Calculated properties

At the r2SCAN meta-GGA level, Ti3V2Ge3 (P63/mcm) shows a mean atomic volume of 15 A^3/atom.
At the rev-vdW-DF2 level, WS5 (Cmcm) shows a mean atomic volume of 20 A^3/atom.
At the r2SCAN meta-GGA level, CaFe2P2 (I4/mmm) shows a mean atomic volume of 16 A^3/atom. Experimentally, it has a volume of 14.84 Å³/atom (diffraction).
According to r2SCAN meta-GGA, PdPt8Sn7S8 (P1) has a mean atomic volume of 19 A^3/atom.
At the r²SCAN+rVV10 level, InVCl3 (R-3) shows a mean atomic volume of 26 A^3/atom.
According to r2SCAN meta-GGA, TaFePt2 (I4/mmm) has a mean atomic volume of 15 A^3/atom.
At the r²SCAN+rVV10 level, Ir4Si5 (P-4c2) shows a mean atomic volume of 15 A^3/atom.
At the r2SCAN meta-GGA level, UHfNb2C4 (R3m) shows a mean atomic volume of 12 A^3/atom.
According to r2SCAN meta-GGA, Sc3SbTe3 (I4132) has a mean atomic volume of 29 A^3/atom.
At the r²SCANh level, BaAgScTe3 (Cmcm) shows a mean atomic volume of 31 A^3/atom.
At the r2SCAN meta-GGA level, ZrNiSi2 (Cmcm) shows a mean atomic volume of 15 A^3/atom.
At the r²SCAN+rVV10 level, CeAsO3 (P21/c) shows a mean atomic volume of 14 A^3/atom.
At the HSE06 hybrid DFT level, Cu2AlSe2S (P-3m1) (no spin) shows a mean atomic volume of 20 A^3/atom.
According to r²SCAN+rVV10, La3InTe6 (Pnnm) has a mean atomic volume of 33 A^3/atom.
According to r²SCAN+rVV10, K2Nb3Cl9 (C2/m) has a mean atomic volume of 25 A^3/atom.
According to r2SCAN meta-GGA, Rh3ZnAl2 (P-3m1) has a mean atomic volume of 13 A^3/atom.